First-principles data

We ran HSEsol on O2 Pb1 Se1 Ti1 (Pmm2, No. 25) and found that its computed band gap is 0.3 eV.
We ran HSE06@PBE on TlSe-type thallium indium disulfide (under +1.5% shear between [001] and [100]) and found that its computed band gap is 1.4 eV. Measurements on unstrained TlInS2 (C2/c) find a band gap of 2.2 eV (indirect).
When La3Sc intermetallic (Imm2, No. 44) (under uniaxial strain of +2.4% in the [010] direction, other dimensions fixed) is calculated with LDA, the computed band gap is 0.0 eV.
We ran HSE06 on titanium tetrabromide (TiBr4) (C2/c, No. 15) (+2.4% (001) biaxial strain) and found that its computed band gap is 2.8 eV.
We ran HSE06@PBE on BaCaF4 (R-3m) (-0.75% biaxial strain in the (11-20) plane) and found that its computed band gap is 8.6 eV.
We ran HSE06 on CdSc2S4 (Fd-3m) and found that its computed band gap is 1.9 eV. As measured, it has a band gap of 2.3 eV (spinel).
We ran r2SCAN on C3 O8 W1 (C2, No. 5) (under 16 GPa) and found that its computed band gap is 0.0 eV.
We ran GW (G0W0 from PBEsol) on CaZn2P2 (P-3m1) and found that its computed band gap is 1.5 eV.
We ran HSE06 on Ga4 S1 Se2 Te1 (P3m1, No. 156) ((0001) plane strained biaxially by -4.5%, remaining dimensions unchanged) and found that its computed band gap is 0.7 eV.
We ran HSE06@PBE on Al2 B1 Ga3 N6 (Cm, No. 8) and found that its computed band gap is 4.4 eV.
We ran PBE on tetragonal BaNi2As2 (I4/mmm, No. 139) (uniaxially strained by +1.2% along [110]) and found that its computed band gap is 0.0 eV. As measured, unstrained BaNi2As2 (I4/mmm) has a band gap of 0 eV (metallic, no gap).
We ran PW91 on sodium bismuth titanate (NaBiTi2O6) (P4mm, No. 99) and found that its computed band gap is 2.5 eV. Experimentally, Na0.5Bi0.5TiO3 (alloy, R3c) has an optical gap of 3.03 eV (ceramic, UV-visible).
When 8H-ZnS (P63mc) (-1% biaxial strain in the (10-10) plane) is calculated with RPBE+D3, the computed band gap is 2.2 eV. When unstrained ZnS (8H, P63mc) is measured, the band gap is 3.83 eV.
We ran PBEsol+SOC on Pt2Si (I4/mmm) (+1% biaxial strain in the (001) plane, other dimensions held) and found that its computed band gap is 0.0 eV.
We ran GLLB-SC on Ge1 Si7 (Amm2, No. 38) (under 3 GPa) and found that its computed band gap is 0.8 eV.
We ran PBE0 on Sc2InGaSiO8 (Cm) and found that its computed band gap is 5.4 eV.
When chromium diselenide (CrSe2) (P63/mmc, No. 194) ((0001) plane strained biaxially by +2%, remaining dimensions unchanged) is calculated with rev-vdW-DF2, the computed band gap is 0.3 eV. In experiments on CrSe2 (1H (trigonal prismatic) monolayer, P63/mmc), the band gap is 0.75 eV (monolayer, film, nanostructure, scanning tunneling spectroscopy).
We ran GW (G0W0 from PBE) on orthorhombic perovskite barium titanate ((010) plane strained biaxially by +2%, remaining dimensions unchanged) and found that its computed band gap is 3.9 eV. Measurements on unstrained BaTiO3 (P4mm) find a band gap of 3.2 eV.
We ran HSE06 on Al1 As1 Ga1 Sb1 (Pmm2, No. 25) and found that its computed band gap is 0.8 eV.
We ran r2SCAN on C1 Mo1 N3 Ta1 V2 (P3m1, No. 156) (+2.4% (0001) biaxial strain) and found that its computed band gap is 0.0 eV.
We ran PBE+D3 on LiAg2Sn intermetallic (P42/mmc, No. 131) and found that its computed band gap is 0.0 eV.
We ran HSE03 on the chromium chloride Cr2Cl5 (C2/c, No. 15) and found that its computed band gap is 1.5 eV.
We ran HSE06@PBE on Al4 B3 P7 (Cm, No. 8) (+1% (001) biaxial strain) and found that its computed band gap is 1.7 eV.
When YInAl2O6 (R32) (-1% biaxial strain in the (0001) plane) is calculated with PBE, the computed band gap is 2.4 eV.